First-principles data

Within PET-OMAD-S (machine-learned potential), ClI$_3$Na$_4$ [Pm$\bar{3}$m, no. 221] is found to have a cell volume per atom of 30.6 A^3/atom.
fluorite-type Cl$_2$Sr (at 1.5 GPa) was studied in optB88-vdW, where its cell volume per atom equals 27.6 A^3/atom. In experiments on Cl2Sr (Fm-3m) at ambient pressure, the volume is 28.30 Å³/atom (diffraction).
Within WC, AlB2-type B$_2$Nb [P6/mmm, no. 191] (+0.5% uniaxial strain along [0001]) is found to have a cell volume per atom of 9.1 A^3/atom.
Within DFT-LDA, antifluorite K$_2$S is found to have a cell volume per atom of 30.7 A^3/atom. In the lab, it shows a volume of 33.65 Å³/atom (diffraction).
PtCu3 [Pm-3m] (at 9 GPa) was studied in GGA-PBEsol, where its cell volume per atom equals 11.8 A^3/atom.
N$_2$VW [P$\bar{6}$m2, no. 187] was studied in rVV10, where its cell volume per atom equals 9.8 A^3/atom.
Within GGA-PBEsol, CsCl-type MgY is found to have a cell volume per atom of 26.5 A^3/atom. In the lab, it shows a volume of 27.37 Å³/atom (diffraction).
galena (PbS) [Fm$\bar{3}$m, no. 225] (at 4.5 GPa) was studied in LAK, where its cell volume per atom equals 26.1 A^3/atom. As measured, PbS (Fm-3m) at ambient pressure has a volume of 25.91 Å³/atom (150 K, diffraction).